Computed values

VTaO4 (I-4m2) | DFT (PBEsol) | net spin moment 0.32 μB/atom
face-centered cubic Pt | DFT (PBE) | atomic volume 15.6 Å³/atom [experimental value: volume 15.08 Å³/atom (diffraction)]
Ag (Fm-3m), biaxially strained by +0.75% in the (001) plane | EAM (force field) | E(ε) − E(0) 0.436 meV atom⁻¹ | average in-plane stress (tensile positive) 0.527 GPa
LiF (Fm-3m), uniaxial strain ∥ [001]: +0.5% | DFT (PBE) (remark: doubtful) | harmonic average of the effective mass of holes over crystal directions 2.397 m₀
NaCl-type NaH | DFT (LDA) | conduction-band effective mass 0.44 m₀
HgBaO2 (R-3m), biaxially strained by -0.5% in the (0001) plane | DFT (PBEsol) | atomic volume 23.3 Å³/atom [experimental value: unstrained HgBaO2 (P6322): volume 20.59 Å³/atom (diffraction)]
Ta2Re3 (R-3m) | PET-OMat-S (machine-learned potential) (remark: without LO-TO splitting) | ω_max(Γ) 191 cm^-1
B2NP (P-4m2), uniaxial strain ∥ [001]: +0.5% | GFN1-xTB (tight binding) | E(ε) − E(0) 0.272 meV atom⁻¹ | uniaxial stress (tension positive) 1.961 GPa